Simulation summary

* Pt3Ni3Ge2Si (Pm), -1.5% biaxial strain in the (001) plane: PBEsol lattice parameter along the a axis 6.146 Å, lattice parameter b 3.421 Å, lattice parameter c 6.366 Å, density 13.15 g/cm³, average nearest-neighbour interatomic distance 2.352 Å, d_min(Ge–first shell) 2.304 Å
* stannite CdCu2S4Sn (I-42m, No. 121): PBEsol+D3 E_form -0.5 eV/atom
* NaAsNF (R3m): LDA (remark: doubtful: it includes the strain energy of another functional's geometry) E_form -1.1 eV/atom
* t-HfO2, +1.6% uniaxial strain along [100]: B3LYP theoretical lowest direct bandgap 6.618 eV [experiment: unstrained HfO2 (monoclinic, P21/c): smallest direct gap 5.61 eV (powder, 300 K, diffuse reflectance)]